At the PET-OMAD-S (machine-learned potential) level, hexagonal gallium(III) arsenide (space group P6₃mc) (cell parameters taken from InAs) shows a C44 of 25.86 GPa, a Poisson's ratio (Voigt–Reuss–Hill average) of 0.028, a longitudinal acoustic velocity (polycrystalline average) of 3.669 km s⁻¹, an isotropic aggregate V_S of 2.557 km s⁻¹ and a Debye temperature from elastic wave velocities of 271.5 K. In the lab, unstrained GaAs (F-43m) shows a Poisson's ratio of 0.244 (isotropic average of measured elastic constants), a longitudinal speed of sound of 5.15 km/s (acoustic velocity for backward Brillouin scattering), a transverse speed of sound of 3.35 km/s (300 K) and a Debye temperature of 360 K (300 K).
At the DFT-PBE level, palladium shows a C44 of 63.40 GPa, a Poisson's ratio (Voigt–Reuss–Hill average) of 0.383, a longitudinal acoustic velocity (polycrystalline average) of 4.417 km s⁻¹, an isotropic aggregate V_S of 1.925 km s⁻¹ and a Debye temperature from elastic wave velocities of 260.7 K. In experiments on it, the C44 is 71.73 GPa (single crystal, 300 K), the Poisson's ratio is 0.39 (fcc), the longitudinal speed of sound is 4540 m/s (fcc, 293 K), the transverse speed of sound is 1900 m/s (fcc) and the Debye temperature is 275 K.